TASK predicts that As1 Ca1 Mg2 P1 (P3m1, #156) has an electron effective mass of 0.44 m₀.
PET-OMat-S+D3(BJ) (machine-learned potential) predicts that In1 S2 Se1 (P1, #1) has a maximum zone-centre vibrational frequency of the computational cell of 348.1 1/cm.
MACE-MPA-0+D3(BJ) (machine-learned potential) predicts that Sr3Bi2Se6 (R-3m) (-1% uniaxial strain along [1-100]) has a ΔE vs. the undeformed cell of 0.512 meV per atom and a uniaxial stress (tension positive) of -0.556 GPa.
In experiments on unstrained MgTe (F-43m), the band gap is 3.67 eV (2 K). r2SCAN50 gives zinc blende magnesium telluride (shear strain of +4.5% between the [001] and [110] directions) a calculated band-gap energy of 5.35 eV.
DFT (r2SCAN) gives B2 Se4 Sn1 (I422, #97) (remark: without LO-TO splitting) a highest-frequency Γ mode without LO–TO splitting of 704 1/cm.
hybrid DFT (HSE06) gives Cu1 Ir2 Y2 (Immm, #71) (remark: without LO-TO splitting) a highest-frequency Γ mode without LO–TO splitting of 206 1/cm.
DFT (r2SCAN) predicts that NbWAu8 (Cmmm) has a density of states within about 0.2 eV of the Fermi energy of 0.421 states/eV per atom.
optB88-vdW gives Cd1 In1 Ir4 Si2 Sr4 (I4mm, #107) (remark: doubtful: it includes the strain energy of another functional's geometry) a ΔH_mix relative to Sr2Ir2InSi (P4mm) and Sr2Ir2CdSi (P4mm) of 0.276 meV per atom.